Calculated properties

NaCuS in P63/mmc; hybrid DFT (HSE06); CBM effective mass 0.20 m_0
HfNi2Si3 in P-4m2; DFT (LDA) (remark: doubtful: it includes the strain energy of another functional's geometry); formation energy -0.53 eV atom⁻¹
SrThBr6 in C2/m; optB86b-vdW (remark: doubtful); CBM effective mass 8.72 m_0
Ti2TaS5Se in P3m1, at a pressure of 3 GPa; r2SCAN+D3(BJ); average DOS within approximately ±0.2 eV of the Fermi level 0.304 states/eV per atom
CrB4 (chromium tetraboride) in Immm; hybrid DFT (HSE06); lowest zone-center optical phonon frequency (negative if imaginary) 384.6 cm^-1
GePtO4 in P2/m; DFT (PBEsol) (remark: without LO-TO splitting); highest-frequency Γ mode without LO–TO splitting 786 cm^-1
Ca3Sb2S4Te2 in R-3m; B1WC; computed E_gap 1.68 eV
delafossite YCuO2 in R-3m, +1% biaxial strain in the (11-20) plane; MACE-MPA-0 (machine-learned potential); strain energy 2.280 meV per atom; average in-plane stress (tensile positive) 2.289 GPa
chalcopyrite ZnGeSb2 in I-42d, biaxial ε∥ = +1.5%, (001) plane; DFT (r2SCAN); lowest zone-center optical phonon frequency (negative if imaginary) 55.75 cm^-1
HfTiSe4 in P2/m, +2% biaxial strain in the (100) plane, other dimensions held; DFT (LDA); computed E_gap 0.00 eV
chalcopyrite CuTlSe2; DFT (PBEsol); formation energy -0.20 eV atom⁻¹ [expt.: formation enthalpy = -97.91 kJ/mol, or -0.2537 eV/atom (298 K, EMF with Cu4RbCl3I2 solid electrolyte)]
AgBC4N4 (silver tetracyanoborate) in P-43m; r2SCAN+D3(BJ); mean high-frequency relative permittivity 2.463; polarization-averaged long-wavelength refractive index 1.569; birefringence n∥ − n⊥ relative to the optic axis 0.000